Simulation summary

FrLa(SeO3)2 (C2/c) / r²SCAN / average volume per atom 19.1 Å³ per atom
LaCuZn (C2/m) / r²SCAN / average volume per atom 20.8 Å³ per atom
Hf3Rh4Zn (P4/mmm) / r²SCAN / average volume per atom 16.3 Å³ per atom
ThFe5P3 (Pnma) / r²SCAN / average volume per atom 13.8 Å³ per atom
SrMoO4 (C2/m) / r²SCAN / average volume per atom 19.0 Å³ per atom; vs experimental value: SrMoO4 (I41/a): volume 14.59 Å³/atom (diffraction)
C7H6CdN4S2 (P21/c) / r2SCAN+rVV10 / average volume per atom 12.7 Å³ per atom
La2Al7 (P-3m1) / r²SCAN / average volume per atom 21.2 Å³ per atom
Sr8Ag2In (C2/m) / r²SCAN / average volume per atom 41.4 Å³ per atom
LaScAl6 (P-6m2) / r²SCAN / average volume per atom 19.9 Å³ per atom
BiGaCl4 (C2/c) / r2SCAN+rVV10 / average volume per atom 31.4 Å³ per atom
La13Mg2 (P-1) / r²SCAN / average volume per atom 35.6 Å³ per atom
Zr2Sb2S7 (Imm2) / r2SCAN+rVV10 / average volume per atom 25.6 Å³ per atom
TmOsB4 (Pbam) / r²SCAN / average volume per atom 10.0 Å³ per atom
CsAsP2Se7 (C2) / r2SCAN+rVV10 / average volume per atom 29.1 Å³ per atom
La6AgAu (I4/mmm) / r²SCAN / average volume per atom 32.9 Å³ per atom
K3HSe (Pm-3m) / r2SCAN+rVV10 / average volume per atom 26.5 Å³ per atom
CsMnGe2Br8 (P-1) / r2SCAN+U+rVV10 / average volume per atom 33.0 Å³ per atom
Ca2CePuN4 (P2/m) / r²SCAN / average volume per atom 15.4 Å³ per atom
Mg4PdAg2Au (R-3m) / r²SCAN / average volume per atom 17.3 Å³ per atom
NaMoF4 (P21/c) / r2SCAN+U / average volume per atom 14.0 Å³ per atom
SrMgAsI (R-3m) / r2SCAN+rVV10 / average volume per atom 31.7 Å³ per atom
Pd2ZrIn (Fm-3m) / r²SCAN / average volume per atom 17.8 Å³ per atom
C16H14O4S (P-1) / r2SCAN+rVV10 / average volume per atom 10.0 Å³ per atom
MnIrGe2 (P21) / r²SCAN / average volume per atom 14.6 Å³ per atom
C11H14N4O2 (P1) / r2SCAN+rVV10 / average volume per atom 8.9 Å³ per atom
TlScSnS3 (Cmcm) / r2SCAN+rVV10 / average volume per atom 26.6 Å³ per atom
LiTlPbCl6 (P-31c) / r2SCAN+rVV10 / average volume per atom 26.0 Å³ per atom
Na3LiCrSbO6 (C2) / r2SCAN+U / average volume per atom 10.7 Å³ per atom
CaRh2Zn4 (P42/mnm) / r²SCAN / average volume per atom 16.4 Å³ per atom
Zn2NiPaO6 (C2/c) / r2SCAN+U / average volume per atom 12.2 Å³ per atom
K2PuAs2O6 (C2/m) / r²SCAN / average volume per atom 19.1 Å³ per atom
PaPuVO6 (P-31c) / r²SCAN / average volume per atom 13.7 Å³ per atom